First-principles data

CaMgSeS (space group #38), -3.6% uniaxial strain along [010] / HSE / calculated minimum vertical band gap: 3.647 eV / energy relative to the unstrained structure: 6.672 meV/atom / uniaxial stress σ (positive in tension): -2.524 GPa
Cs2SeI4 (space group #139), -2.4% biaxial strain in the (001) plane / HSE / calculated minimum vertical band gap: 2.593 eV / energy relative to the unstrained structure: 2.238 meV/atom / mean biaxial stress (tension positive): -0.287 GPa
B20 FeSi / GGA-PBEsol (remark: doubtful: the gap is so narrow that the bands may be crossed or inverted) / calculated minimum vertical band gap: 0.160 eV; vs measured: smallest direct gap = 0.08 eV (single crystal, 4.2 K, infrared reflectivity and THz spectroscopy)
Ga4PAsSb2 (space group Pmm2), +1.5% uniaxial strain along [010], other dimensions held / r²SCAN / calculated minimum vertical band gap: 0.267 eV
K2MgH3F (space group #71) / HSE / calculated minimum vertical band gap: 5.046 eV
Ba2HgO2Br2 (space group #12), -1.2% uniaxial strain along [001] / LDA / calculated minimum vertical band gap: 3.495 eV
HAlO2 (space group #160) / HSE / calculated minimum vertical band gap: 8.036 eV
wurtzite ZnSe (space group P63mc), at 1 GPa / GGA-PBEsol / calculated minimum vertical band gap: 1.334 eV; vs measured: ZnSe (wurtzite, P63mc) at ambient pressure: band gap = 2.8 eV
CaAg2O4 (space group #88) / revPBE0 / calculated minimum vertical band gap: 3.348 eV
CdIn2SiO6 (space group R-3) / SCAN / calculated minimum vertical band gap: 1.889 eV
SrZrSi2O7 (space group #5) / HSE / calculated minimum vertical band gap: 6.578 eV
InAl3P3As (space group #38), at 2 GPa / PBEsol+D3 / calculated minimum vertical band gap: 1.032 eV
NbVO5 (space group #129) / r²SCAN / calculated minimum vertical band gap: 2.100 eV
hexagonal CsMgCl3 / HSE / calculated minimum vertical band gap: 6.583 eV; vs measured: band gap = 8.5 eV
CsSiTe3 (space group #2) / HISS+SOC / calculated minimum vertical band gap: 2.119 eV / shear modulus (VRH average): 6.19 GPa / Young's modulus E in the Hill approximation: 15.48 GPa / isotropic Poisson ratio (VRH): 0.249 / polycrystalline longitudinal sound velocity: 2.058 km/s / isotropic aggregate V_S: 1.189 km/s
Al5C3N (space group #186), -0.5% uniaxial strain along [11-20] / LDA / calculated minimum vertical band gap: 1.504 eV
NaZn2GaO4 (space group #121) / HSE / calculated minimum vertical band gap: 3.346 eV
BaS3 (space group #63) / HSE / calculated minimum vertical band gap: 1.924 eV; vs measured: BaS3 (P-421m): optical gap = 2.6 eV (give or take 0.1, at room temperature, from a Tauc plot of transmittance, on a polycrystalline film)
SnPb2O4 (space group #1) / PBE0 / calculated minimum vertical band gap: 3.674 eV
MgZnSe2 (space group #115), +2.25% biaxial strain in the (001) plane, other dimensions held / mBEEF / calculated minimum vertical band gap: 2.437 eV
Sn3Si11 (space group R3m) / HSE / calculated minimum vertical band gap: 0.809 eV / hole eff. mass (directional harmonic avg.): 0.188 m₀
AgMgVSO3 (space group #1) / r2SCANh / calculated minimum vertical band gap: 2.924 eV
Y2AlInO6 (space group #14), on the lattice of Sc2AlInO6 / HSE / calculated minimum vertical band gap: 6.982 eV
InGa3P2Sb2 (space group #115), -3% biaxial strain in the (001) plane / r2SCANh / calculated minimum vertical band gap: 0.886 eV
KB2SbO6 (space group #148) / HSE / calculated minimum vertical band gap: 6.009 eV
Sr4HfPbO8 (space group #10), +2.25% shear strain between [001] and [010] / GW (G0W0 from PBEsol) / calculated minimum vertical band gap: 3.127 eV
ScNbO4 (space group #12) / LDA / calculated minimum vertical band gap: 3.764 eV; vs measured: ScNbO4 (monoclinic wolframite-type, P2/c): band gap = 4.8 eV (powder, UV-vis diffuse reflectance)
CdZn3Se2Te2 (space group #160) / HSE / calculated minimum vertical band gap: 0.896 eV / hole eff. mass (directional harmonic avg.): 0.308 m₀
Ag3CuCl4 (space group I-42m), +3.6% biaxial strain in the (100) plane / HSE / calculated minimum vertical band gap: 2.119 eV / energy relative to the unstrained structure: 2.885 meV/atom / mean biaxial stress (tension positive): 0.502 GPa
Au2CdSiTe4 (space group #121) / HSE / calculated minimum vertical band gap: 0.376 eV / hole eff. mass (directional harmonic avg.): 0.098 m₀
NaIrSe2 (space group #164) / DSH / calculated minimum vertical band gap: 2.128 eV
hexagonal GaP, +0.75% biaxial strain in the (10-10) plane / M06-SX / calculated minimum vertical band gap: 2.301 eV; vs measured: GaP (P63mc): band gap = 2.19 eV (nanostructure, film, 10 K, photoluminescence excitation)